Compound, Symmetry, Functional, Volume per atom [Å³/atom], measured
MnPd2Cu3, Fddd, r2SCAN meta-GGA, 13, -
Mn7Ti(PO4)12, "P1, No. 1", r2SCAN+U, 12, -
Sr7SiN6, "Pbcn, No. 60", r2SCAN meta-GGA, 18, -
Tc3Pt, "P63/mmc, No. 194", r2SCAN meta-GGA, 14, -
ZrP2O7, P21/c, r2SCAN meta-GGA, 15, ZrP2O7 (Pbca): volume = 14.01 Å³/atom (diffraction)
LiBaNb2O6F, "I-4m2, No. 119", r2SCAN meta-GGA, 14, -
Ba2MnPt3Sb4, "P-4m2, No. 115", r2SCAN+rVV10, 24, -
MgZrPt2Zn2, "P-3m1, No. 164", r2SCAN meta-GGA, 17, -
Rb2VCl6, "Immm, No. 71", r2SCAN+U+rVV10, 26, -
SrAgGa3, "I-4m2, No. 119", r2SCAN meta-GGA, 21, -
rubidium hexaiodostannate (Rb2SnI6), "Fm-3m, No. 225", r2SCAN+rVV10, 42, volume = 43.36 Å³/atom (diffraction)
YPdCuSn2, "I-4m2, No. 119", r2SCAN meta-GGA, 21, -
Rh2Ir3Cu, "C2/c, No. 15", r2SCAN meta-GGA, 14, -
Am6Mg7H26, C2/m, r2SCAN meta-GGA, 11, -
Ti2ReZn, P4/mmm, r2SCAN meta-GGA, 15, -
Sc2RuCu, "Fm-3m, No. 225", r2SCAN meta-GGA, 17, -
Rb4IBr2Cl, "Imma, No. 74", r2SCAN+rVV10, 41, -
Ac3Ga2RhO9, P-3m1, r2SCAN meta-GGA, 12, -
Sc2Ga3Si2, "C2/m, No. 12", r2SCAN meta-GGA, 17, -
LiTaOsGe, F-43m, r2SCAN meta-GGA, 14, -
La2Au7Al12, P-3, r2SCAN meta-GGA, 19, -
La2RhAgGa, "P21/m, No. 11", r2SCAN meta-GGA, 25, -
Ba2CdS2I2, "I4/mmm, No. 139", r2SCAN+rVV10, 33, -
Ca6PtAg3, "P21/m, No. 11", r2SCAN meta-GGA, 29, -
ErTmW2N6, "C2/c, No. 15", r2SCAN meta-GGA, 15, -
KAg2NpBr8, P-1, r2SCAN+U, 34, -
Cs3Cr2I9, "P63/mmc, No. 194", r2SCAN+U+rVV10, 40, volume = 40.33 Å³/atom (diffraction)
Ba4AlBi4, "P42/nmc, No. 137", r2SCAN+rVV10, 41, -
Ag2GaGeTe4, I-4, r2SCAN+rVV10, 31, -
Cu3Zn3(AsO4)4, "P21/c, No. 14", r2SCAN meta-GGA, 12, -
PdAgAu6, "P4/mmm, No. 123", r2SCAN meta-GGA, 17, -
SrAg2O2, "I41/amd, No. 141", r2SCAN meta-GGA, 17, -